monoclinic Sr₃Ga₃Al(001) surface (C2/m, no. 12), outermost layer SrGa, subsurface SrGa, SrGa and Sr / r²SCAN / work function 2.83 eV
cubic Co₂VGa(111) surface (Fm3̄m, no. 225), outermost layer half a plane of Co, subsurface Ga / r²SCAN / work function 4.04 eV
tetragonal Sc₂RuIn(100) surface (P4/mmm, no. 123), outermost layer RuIn, subsurface 2 Sc / r²SCAN / work function 3.96 eV
rhombohedral Mn₄Co₃(101̄1) surface (R3̄, no. 148), outermost layer Mn, subsurface Mn and Co / r²SCAN / work function 4.01 eV
orthorhombic Ba₇Al₄Sb₉(110) surface (Pmmn, no. 59), outermost layer Ba, subsurface Sb / r2SCAN+rVV10 / work function 2.76 eV
ScCo3B2 (P6/mmm), (0001) surface, ending in 3 Co over ScB2 / r²SCAN / work function 4.54 eV
tetragonal CoNiSi₄(001) surface (P4/mmm, no. 123), outermost layer 2 Si, subsurface Co / r²SCAN / work function 4.82 eV
hexagonal Zr₅Sn₃B(0001) surface (P6₃/mcm, no. 193), outermost layer Zr (out of Zr₂B), subsurface Zr₃Sn₃ / r²SCAN / work function 3.29 eV
Mn₃SnN antiperovskite(111) surface, outermost layer Mn₃Sn, subsurface N / r²SCAN / work function 4.28 eV
monoclinic Ni₃ZnB₂(001) surface (C2/m, no. 12), outermost layer Zn, subsurface Ni / r²SCAN / work function 3.74 eV
monoclinic Ca₄Ni₂Zn₃(100) surface (C2/m, no. 12), outermost layer Ca, subsurface Zn / r²SCAN / work function 2.59 eV
hexagonal ZrMn₆Sn₆(101̄0) surface (P6/mmm, no. 191), outermost layer half a plane of Sn, subsurface 4 Mn / r²SCAN / work function 4.15 eV
VMnNiPt (Pmmm), (111) surface, ending in VMnNiPt over VMnNiPt / r²SCAN / work function 4.75 eV
tetragonal Sr₄In₂N(101) surface (I4₁/amd, no. 141), outermost layer Sr, subsurface SrN, Sr and In / r²SCAN / work function 2.43 eV
trigonal YbAl₂Ge₂(0001) surface (P3̄m1, no. 164), outermost layer Al, subsurface Ge / r²SCAN / work function 4.08 eV
MoBe12 (I4/mmm), (110) surface, ending in 2 Be over 2 Be and MoBe2 / r²SCAN / work function 4.48 eV
orthorhombic germanium monosulfide (GeS) (Pmma, no. 51), (103)-oriented surface, outermost layer S, subsurface Ge, S and Ge / r2SCAN+rVV10 / work function 5.39 eV; vs expt.: GeS (Pnma): work function = 5.32 eV (photoemission)
DySb (Fm-3m), (110) surface, ending in half a plane of DySb over DySb / r2SCAN+rVV10 / work function 4.21 eV
rhombohedral Ho₂Zn₁₇(101̄1) surface (R3̄m, no. 166), outermost layer 2 Zn, subsurface Ho / r²SCAN / work function 4.00 eV
Ti3Mn2In (P4/mmm), (100) surface, ending in Mn2In over 3 Ti / r²SCAN / work function 3.72 eV
monoclinic Tb₂Al₃Si₂(112̄) surface (C2/m, no. 12), outermost layer Si, subsurface Tb₂Al₃ / r²SCAN / work function 3.82 eV
Ti3P-type La₃Ge(001) surface, outermost layer LaGe, subsurface La / r²SCAN / work function 3.16 eV
stannite Cu2CdSnS4 (I-42m), (110) surface, ending in CdSnS2 over Cu2S2 / r²SCAN / work function 5.20 eV
monoclinic Ba₄SrAu₃(132) surface (Cc, no. 9), outermost layer BaSr₀.₅Au (out of Ba₄SrAu₃), subsurface Ba₄SrAu₃ / r²SCAN / work function 2.40 eV
Rh₃In₂S₂ shandite(011̄2) surface, outermost layer S, subsurface 2 Rh / r²SCAN / work function 5.49 eV
cubic ScV₂Al₂₀(111) surface (Fd3̄m, no. 227), outermost layer 3 Al, subsurface 3 Al and 6 Al / r²SCAN / work function 4.47 eV
monoclinic La₂MgCo(201̄) surface (C2/m, no. 12), outermost layer La, subsurface Mg / r²SCAN / work function 2.81 eV
tetragonal Sr₆Bi₃O₂(103) surface (I4/mmm, no. 139), outermost layer Bi, subsurface 2 Sr / r2SCAN+rVV10 / work function 3.77 eV
monoclinic Ca₃MgNi₂(201̄) surface (C2/m, no. 12), outermost layer half a plane of Ca, subsurface Mg / r2SCAN+rVV10 / work function 2.64 eV
cubic LiMg₂Tl(111) surface (Fm3̄m, no. 225), outermost layer half a plane of Li, subsurface Mg / r²SCAN / work function 2.85 eV
tetragonal BaFe₂P₂(001) surface (I4/mmm, no. 139), outermost layer half a plane of Ba, subsurface P / r²SCAN / work function 1.51 eV
trigonal AgIrSbO₆(0001) surface (P3̄1c, no. 163), outermost layer Ag, subsurface 3 O / r²SCAN / work function 4.86 eV